Calculations on ReSTe (P-6m2, hexagonal) with r²SCAN+rVV10 yield a lowest zone-centre optic mode frequency (negative when imaginary) of 23.74 cm-1.
Calculations on Ta2CSb (P63/mmc, hexagonal) with DFT-HSE06 yield a density of states within about 0.2 eV of the Fermi energy of 0.345 states/eV per atom, a Hill shear modulus of 103.3 GPa, a Hill-averaged Young's modulus of 264.9 GPa, a c11 of 313.7 GPa, a c12 of 128.6 GPa and a c13 of 151.1 GPa.
Calculations on TiNbO4 (I-4m2, tetragonal) ([001] axis strained uniaxially by -2%) with PBEsol+DMFT yield a largest long-lived d-shell local moment in the paramagnetic state of 0.615 Bohr magnetons, a largest equal-time local magnetic moment of any d shell of 1.345 Bohr magnetons and a mass enhancement m*/m of 2.179.
With DFT-PBEsol, we obtain for antiperovskite Mn4N (Pm-3m, cubic) (under 6 GPa) a density of states within about 0.2 eV of the Fermi energy of 0.926 states/eV per atom, a spin polarisation near the Fermi level of 60.56 % and a maximum site-projected spin moment of 2.958 Bohr magnetons. Measurements on Mn4N (Pm-3m) at ambient pressure find an ordered moment of 0.9 μB (for Mn, face-centre site).
With HSE06+D3(BJ), we obtain for TeO2 (P42/mbc, tetragonal) a theoretical Eg (direct) of 4.775 eV. Measurements on TeO2 (alpha-TeO2 (paratellurite), P41212) find a smallest direct gap of 3.79 eV (powder, diffuse reflectance spectroscopy).
Calculations on MoNi5 (Cmmm, orthorhombic) (under 2 GPa) with DFT-PBEsol yield a theoretical bandgap of 0.00 eV.
With DFT-PBEsol, we obtain for Sc3GeO (Pm-3m) a lowest zone-centre optic mode frequency (negative when imaginary) of 134.7 cm-1.
With PET-OMat-S (machine-learned potential), we obtain for Ca2MgNSb (P4/mmm) a c44 of 60.13 GPa, a ν (Hill average) of 0.185, an isotropic aggregate VP of 5.694 km/s, an isotropic aggregate VS of 3.538 km/s and a Debye temperature ΘD from the average sound velocity of 420.7 K.
With DFT-HSE06, we obtain for Ba2CaZn3O3S3 (R3, rhombohedral) a theoretical density of 4.526 g/cm3, a mean distance to the closest neighbouring atom of 2.160 angstrom, a length of lattice vector a of 6.816 angstrom, a cell parameter along the c axis of 17.92 angstrom, a mean Ba–neighbor distance (3 nearest neighbors) of 2.526 angstrom and a mean Ca–neighbor distance (3 nearest neighbors) of 2.236 angstrom.
With vdW-DF3-opt1, we obtain for CsCdP (P63/mmc, hexagonal) (remark: doubtful: the gap is so narrow that the bands may be inverted) an electron effective mass m* of 0.04 mₑ.
Calculations on Ag2CdSnSe4 (Pm, monoclinic) with DFT-PBEsol yield an E_f of -0.25 eV atom⁻¹. In the lab, Ag2CdSnSe4 (orthorhombic, Cmc21) shows a formation enthalpy of -0.3897 eV/atom (298 K, EMF).
Calculations on Sn5S2Te3 (Cm) (-1% biaxial strain in the (001) plane) with DFT-PBEsol yield an E_strain of 1.249 meV per atom and a mean in-plane normal stress in the tension-positive convention of -0.756 GPa.
With DFT-r2SCAN, we obtain for Ti6MoAlC4 (P-6m2, hexagonal) an E_f of -0.79 eV atom⁻¹.
With DFT-HSE06, we obtain for Ca3PF3 (P21/m, monoclinic) an E_f of -2.93 eV atom⁻¹.
With DFT-PBEsol, we obtain for TiWGe4 (F222, orthorhombic) a resistivity ρ at 300 K of 52.3 uOhm cm.
Calculations on HfSn2S4Se2 (Cm, monoclinic) with DFT (LDA) yield an E_f of -0.78 eV atom⁻¹.
With DFT-HSE06, we obtain for SrPdSi3 (I4mm, tetragonal) a cell volume per atom of 18.5 Å³/atom.
With r²SCAN0, we obtain for Sr2Ga2Al2TeS7 (Cm, monoclinic) ([100] axis strained uniaxially by +2.4%) a theoretical Eg (direct) of 4.700 eV.
Calculations on Lu3SeP2 (Immm) with WC yield an E_f of -1.75 eV atom⁻¹.
Calculations on NbTa2Ru3 (Cmmm, orthorhombic) with DFT-HSE06 yield a compression modulus of 244 GPa.
Calculations on K3RbCdAs2 (R3m, rhombohedral) with DFT-PBEsol yield a reciprocal of the direction-averaged inverse hole effective mass of 1.772 mₑ, a Hill shear modulus of 7.53 GPa, a Hill-averaged Young's modulus of 19.39 GPa, a c11 of 27.29 GPa and a c12 of 9.53 GPa.
With MACE-MPA-0 (machine-learned potential), we obtain for Sc2MnRu2Sn (P-3m1, trigonal) a compression modulus of 128 GPa.
With PET-MAD-S 1.6 (machine-learned potential), we obtain for Ti2VAg (P42/mmc) a cell volume per atom of 15.8 Å³/atom.
Calculations on YTi2Co2 (Fmmm, orthorhombic) with DFT-r2SCAN yield a cell volume per atom of 16.7 Å³/atom.
Calculations on Hf2InGa (P4/mmm, tetragonal) with DFT-PBEsol (remark: without LO-TO splitting) yield an ω_max(Γ) of 210 cm-1.
Calculations on HgCd2Sn2Te5 (Imm2) with HISS yield a cell volume per atom of 29.3 Å³/atom.
Calculations on CaNiGeH (P4/nmm, tetragonal) with SCAN (remark: doubtful: it includes the strain energy of another functional's geometry) yield an E_f of -0.61 eV atom⁻¹.
With DFT-HSE06, we obtain for HfCo3B (Pm-3m, cubic) a cell volume per atom of 11.0 Å³/atom.
Calculations on MgCuVO4 (Cmcm, orthorhombic) with DFT-PBEsol yield an average ε∞ of 5.840 and an orientationally averaged refractive index in the long-wavelength limit of 2.417.
With DFT-HSE06, we obtain for BiAuOSe (Cmme, orthorhombic) (remark: without LO-TO splitting) an ω_max(Γ) of 410 cm-1.
With r²SCAN+rVV10, we obtain for HgGaCl (P3m1, trigonal) a reciprocal of the direction-averaged inverse hole effective mass of 0.458 mₑ, a Hill shear modulus of 3.88 GPa, a Hill-averaged Young's modulus of 10.98 GPa, a c11 of 31.18 GPa and a c12 of 21.57 GPa.
Calculations on A15 Mo3Ir (under 7.5 GPa) with AM05 yield a cell volume per atom of 14.6 Å³/atom.